BeAl3As3S (Pmn21) | HSEsol | computed VBM–CBM gap: 2.46 eV
BeTiN2 (Pna21) | r²SCAN | E_f: -1.41 eV atom⁻¹
KTl3Cu4O4 (Cm), temperature: 300, bands: hse06, carriers: holes, doping: 19 | phonons at Γ and the response to a field (r2SCAN+U) | relative permittivity ε_r (static, AMSET input): 12.3 | effective polar phonon frequency in energy units: 21 meV
indium monosulfide (R3m, no. 160) | HSE06+D3 | volume per atom: 25.4 Å³ per atom [expt.: InS (Pnnm): volume 23.29 Å³/atom (diffraction)]